Calculated properties

compound & space group & system & method & remark & result & expt. \\
\hline
spinel CdRh$_2$O$_4$ & - & (100)-oriented surface & r²SCAN & - & ionization potential (IP) 4.19 eV & - \\
PbSi$_3$O$_8$ & P3$_2$21 & - & r²SCAN with the gap of HSE06, with independent particles & - & largest principal refractive index in the long-wavelength limit 1.66; oscillator energy in the single-oscillator model of refractive index dispersion 9.1 eV & - \\
Ca$_3$Tl$_4$ & R$\bar{3}$ & - & r²SCAN & - & bulk modulus B 36 GPa & - \\
Sc$_3$AlO$_6$ & R$\bar{3}$ & - & HSE & - & theoretical band gap 6.29 eV & - \\
CdZnSeS & R3m & - & strained cells' levels (r²SCAN, without spin-orbit coupling) & - & electron deformation potential 4.5 eV & - \\
Hf6NiTe2 & P-62m & (10-10) surface, no spin & r²SCAN & - & electron work function 3.86 eV & - \\
Ga$_4$GeSb$_2$Te & I$\bar{4}$2m & - & HSE06 with spin-orbit coupling where it matters, over all directions & - & conduction-band effective mass 0.09 m0 & - \\
rutile TiO$_2$ & - & - & r²SCAN & - & ρ 4.25 g/cm3; energy relative to the most stable decomposition products 14 meV/atom; E$_{coh}$ per atom 6.77 eV atom⁻¹ & density = 4.2 g/cm³ (rutile, specific gravity), cohesive energy = 458 kcal/mol (rutile) \\
SrCa$_2$Ag & Cmcm & - & r²SCAN, from the Fermi surface & - & average plasma frequency 3.27 eV & - \\
TcNi$_7$ & Fm$\bar{3}$m & - & r²SCAN, with independent particles & - & imaginary part of the film's refractive index at 193 nm 1.75; real part of the film's complex refractive index at 193 nm 1.22 & - \\
AgZnGaS3 & Cc & temperature: 300, bands: hse06, carriers: holes, doping: 19 & AMSET without the carriers' screening of phonons (r²SCAN's bands fitted to HSE06's, with spin-orbit coupling) & - & p-type Seebeck coefficient S (10¹⁹ cm⁻³, 300 K, AMSET) 340 μV K⁻¹; AMSET power factor S²σ at optimal hole doping at 300 K 3.12 μW/(cm K²); doping-optimised p-type AMSET power factor along the most favourable axis at 300 K 5.9 μW/(cm K²); thermoelectric power factor (PF) anisotropy ratio, best/worst axis, with hole doping optimized for the best axis (AMSET, T = 300 K) 4.8; figure of merit zT at 300 K and optimal hole doping, using an assumed value of κ$_l$ 0.09 & - \\
SrAu$_5$Cd & I$\bar{4}$m2 & no spin & r²SCAN & - & bulk modulus B 98 GPa & - \\
scheelite-type CaMoO4 & I41/a & - & HSE & - & theoretical band gap 4.87 eV & band gap = 3.87 eV (powder, optical band gap) \\
RuAs4 & C2/m & - & HSE & - & theoretical band gap 0.35 eV & - \\
CuGa$_3$P$_2$Se$_2$ & Fmm2 & - & r²SCAN+rVV10 & - & energy relative to the most stable decomposition products 22 meV/atom & - \\
Na$_2$Sn$_3$O$_7$ & Pnma & - & r²SCAN & - & average volume per atom 12.7 Å³/atom & - \\
LiTi(HAsO$_4$)(AsO$_4$) & Pc & - & r²SCAN+U & - & theoretical band gap 3.36 eV & - \\
InAl2As3 & Cc & - & r²SCAN+rVV10 & - & average volume per atom 24.3 Å³/atom & - \\
LaNi$_2$Al$_3$ & Cmcm & - & r²SCAN & - & λ⟨ω²⟩ (r2SCAN, with any SOC correction) 123 meV²; logarithmic moment ω$_{log}$ of the Eliashberg spectral function at the r2SCAN level, after any spin-orbit correction 17.7 meV; thermodynamic critical magnetic field at 0 K 0 mT & - \\
Sr$_2$ZnS$_3$ & Pnma & - & AMSET (on r²SCAN's bands) & - & electron mobility in the photodiode 34.1 cm² V⁻¹ s⁻¹; hole drift mobility in the photodiode 6.6 cm² V⁻¹ s⁻¹ & - \\
olivine LiMgAsO$_4$ & - & (201)-oriented surface & r²SCAN+U & may be polar & E$_{surf}$ 1.08 J m⁻² & - \\
Cu$_2$ZrTe$_2$Se & C2/m & temperature: 300, mass of: Cu, mass: 16.0 & Boltzmann equation in r²SCAN, with Cu's mass set to 16 & - & share of κ$_{lat}$ due to interband phonon tunnelling at 300 K (r2SCAN, Boltzmann equation, mass substitution on one element) 1.79 %; Γ$_{4ph}$/Γ$_{total}$ of heat-carrying phonons at 300 K (r2SCAN, BTE, mass of one element changed) 7.0 %; mean free path Λ$_{50}$ at which the normalized cumulative κ$_{lat}$ reaches 0.5 (r²SCAN BTE, one element's mass modified, T = 300 K) 83.0 nm; lattice thermal conductivity along the a axis at 300 K from the Boltzmann transport equation in r2SCAN with the atomic mass of one element changed 3.47 W/m·K; b-direction κ$_{ph}$ at 300 K from the Peierls–Boltzmann equation at the r²SCAN level, with one element assigned a different atomic mass 6.77 W/m·K; lattice thermal conductivity along the c axis at 300 K (BTE, r2SCAN, one element's mass modified) 2.57 W/m·K & - \\
HoAlO$_3$ & Pnma & - & HSE & 4f levels left out & theoretical smallest valence-to-conduction band separation at the same k-point 7.64 eV; theoretical E$_g$ (with SOC) 7.56 eV & - \\
Pd$_4$Cu$_5$Al & P$\bar{1}$ & - & r²SCAN & - & G 55 GPa; E 148 GPa & - \\